Simulation summary

Calculations on Bi₂CaO₄ (R-3m) with r2SCAN meta-GGA (remark: doubtful: it includes the strain energy of another functional's geometry) yield a ΔE_f of -1.8 eV/atom.
Calculations on AuLaSb (P6₃mc) with DFT (PBEsol) (remark: without LO-TO splitting) yield a highest phonon wavenumber at q = 0 (without LO–TO splitting) of 168 cm-1.
With r2SCAN meta-GGA, we obtain for WBa₂O₅ (Pnma) (uniaxial [100] strain of +1.2%) an a of 7.511 angstrom, a unit cell dimension b of 5.728 angstrom, a lattice parameter c of 11.49 angstrom, a volumetric mass density of 7.237 g/cm^3, a mean nearest-neighbor separation of 2.095 angstrom and a minimum first-shell coordination distance d_min of W of 1.833 angstrom. Measurements on WBa2O5 (Pnma) find a = 7.383, b = 5.714, c = 11.47 Å (single crystal, single-crystal X-ray diffraction, on the paper's own axes).
Calculations on Fe3Ni3Zn2C2 (Fmmm) with r2SCAN meta-GGA yield an electronic DOS in a window of about ±0.4 eV centered on the Fermi energy of 0.628 states/eV per atom, a DOS spin polarization near E_F of -25.92 %, a maximum phonon frequency at Γ (simulation cell) of 729.0 cm-1, a maximum local spin moment of 2.427 μ_B and an energy relative to the composition-weighted average of Fe₃ZnC and Ni₃ZnC in their Pm-3m forms of -6.690 meV atom⁻¹.
With GFN1-xTB (tight binding), we obtain for Al₆P₃As₂Sb (Pmm2) a V/N of 22 Å3/atom.
With HSE06 hybrid DFT, we obtain for SnAuCu (F-43m) an electronic DOS in a window of about ±0.2 eV centered on the Fermi energy of 0.284 states/eV per atom and a mean Fermi speed of 14.63 10⁵ m/s.
Calculations on La₄PAsSb₂ (P2/m) with PET-OMAD-S (machine-learned potential) yield a softest optical mode frequency at q = 0 (negative if unstable) of 43.77 cm-1.
Calculations on Au2ZnSiS2Se2 (C2) with vdW-DF3-opt2 yield a V/N of 22 Å3/atom.